compound, symmetry, case, functional, remark, result, observed
Zn2As2O7, C2/m, +2% biaxial strain in the (010) plane, PET-OMat-S (machine-learned potential), -, average volume per atom 13 Å^3/atom, "unstrained Zn2As2O7 (C2/c): volume = 12.13 Å³/atom (240 K, diffraction)"
TaNb2VO10, P-4, under biaxial strain of -1.2% in the (001) plane, MACE-MPA-0 (machine-learned potential), doubtful, strain energy per atom 1.931 meV atom⁻¹; mean biaxial stress (tension positive) -1.500 GPa, -
Hf3ZrN4, R-3m, "+3% biaxial strain in the (10-10) plane, other dimensions held", DFT (PBE), -, mean nearest-neighbor separation 2.281 angstrom; minimum first-shell distance around Hf 2.255 angstrom; longest Hf–neighbour distance in the first coordination sphere 2.333 angstrom, -
InAlN2, Pm, -, DFT (PBEsol), -, calculated minimum direct energy gap 1.803 eV, "Al0.5In0.5N (alloy, wurtzite, P63mc): optical gap = 2.56 eV (film, sputtered on sapphire, degenerate n-type 10^20-10^21 cm-3, Burstein-Moss shifted)"